crystal	space group	case	lab value	method	lattice constant a [Å]	length of lattice vector b [Å]	unit-cell parameter c [Å]	mass per unit volume [g cm⁻³]	mean nearest-neighbour distance [Å]	min. H–1NN distance [Å]
C7H3ClN2O2	P-1	(001) plane strained biaxially by +0.75%	C7H3ClN2O2 (P-1): a = 7.226, b = 7.761, c = 7.797 Å (single crystal, 294 K, single-crystal X-ray diffraction, on the paper's own axes)	HSE06+D3	7.243	7.786	7.706	1.573	1.222	1.080